Simulation summary

According to DFT (r2SCAN), a (101)-oriented surface of Rb2TeBr6 (rubidium hexabromotellurate) in No. 87 (thickness t = 18.6 Å) has an IP of 6.24 eV.
At the HISS level, CuSbS (010) in No. 62 (thickness t = 5.9 Å) shows an IP of 5.65 eV.
According to DFT (r2SCAN), the (110) surface of rutile TiO2 in P42/mnm (13.0 Å film) has an IP of 7.73 eV. When it is measured, the ionisation energy is 8.2 eV ((110) face).
According to r2SCAN+rVV10, an atomically thin sheet of InSbSeTe2 in No. 166 (2-layer) has an IP of 4.92 eV.
At the hybrid DFT (HSE06) level, GeSi5 (10-11) in No. 155 (hydrogen-terminated film, 11.1 Å thick) shows an IP of 5.02 eV.
According to DFT (r2SCAN), Al3GaPSb3 (11-20) in No. 160 (thickness t = 8.5 Å) has an IP of 5.21 eV.
According to HISS, a sheet of La2GeI2 in P-3m1 (2 layers) has an IP of 5.34 eV.
At the LAK level, an atomically thin sheet of HfMo2O8 (hafnium molybdate) in No. 164 (1 layer thick) shows an IP of 9.20 eV.
According to HISS, AgYS2 (001) in No. 113 (thickness t = 4.1 Å) has an IP of 6.98 eV.
At the DFT-LDA level, Zn2CdSSe2 (100) in No. 119 (thickness t = 4.0 Å) shows an IP of 5.72 eV.
At the DFT (r2SCAN) level, Al2GeS (110) in No. 122 (thickness t = 9.9 Å) shows an IP of 5.19 eV.
According to HISS+SOC, Ga4HgP4Se (11-20) in No. 160 (thickness t = 7.8 Å) has an IP of 6.16 eV.
At the TM level, the (11-20) surface of LiN3 in R-3m (8.1 Å film) shows an IP of 5.82 eV.
According to HISS+SOC, layered perovskite distrontium ruthenate (100) in No. 139 (thickness t = 7.7 Å) has an IP of 4.15 eV.
According to r2SCAN+D3(BJ)+SOC, IrCs3H6 (110) in No. 225 (thickness t = 9.5 Å) has an IP of 2.98 eV.
According to BLYP, the (10-11) surface of SrPtO3 in R-3 (9.2 Å film) has an IP of 4.76 eV.